Simulation summary

Mg3SiTe [P4/nmm] was studied in r²SCAN, where its cell volume per atom equals 26.3 Å3/atom. Na2CoSe2 [Ibam] was studied in r²SCAN, where its largest local moment equals 2.23 μ_B, its μ0M equals 0.00 T and its lowest energy among non-FM spin configurations, referenced to FM equals -123.1 meV per magnetic atom. RbAg4As2 [R-3m] was studied in r²SCAN, where its formation energy from the elements equals -0.14 eV atom⁻¹. Experiment gives Fe3Al (Fm-3m) a formation enthalpy of -78 kJ/mol (assessed experimental data). L12 Fe3Al was studied in r²SCAN, where its formation energy from the elements equals -0.17 eV atom⁻¹.